DFT results

| Compound | Space group | Case | experiment | Functional | Remark | Result |
|---|---|---|---|---|---|---|
| C6H10F6N2Si | P2/c | P = 2 GPa | C6H10F6N2Si (P2/c) at ambient pressure: volume = 9.40 Å³/atom (100 K, diffraction) | r2SCAN+D3(BJ) | - | V/N 8.4 Å3/atom |
| ScAlTe3 | Cmc21 | - | - | r2SCAN+rVV10 | - | computed energy band gap 0.95 eV |
| Ni2MoTe6 | C2/m | - | - | DFT-HSE06 | not the ground state | degree of spin polarisation around EF 48.14 % |
| LaMoO4 | C2/c | - | - | DFT-r2SCAN | - | near-Fermi-level density of states (DOS, window half-width ≈ 0.4 eV) 0.208 states/eV per atom; degree of spin polarisation around EF 97.04 %; largest local spin magnetic moment μ_spin 0.791 Bohr magnetons |
| NiPd4In | Cmmm | - | - | r2SCAN+rVV10 | - | net magnetization 0.19 μB per atom |
| CsGaCdCl6 | P312 | - | - | DFT-HSE06 | - | V/N 32.5 Å3/atom |
| LiAsO2 | P21/m | - | - | DFT (LDA) | doubtful: it relaxed to a cell whose proportions differ from the given one's by over 8% | E_f -1.67 eV/atom |
| Cu3Au-type VIr3 | - | P = 2 GPa | - | DFT-r2SCAN | - | C44 291.1 GPa; ν (Hill average) 0.224; polycrystalline longitudinal sound velocity 5.993 km/s; S-wave velocity of the polycrystalline material 3.574 km/s; ΘD (elastic) 491.7 K |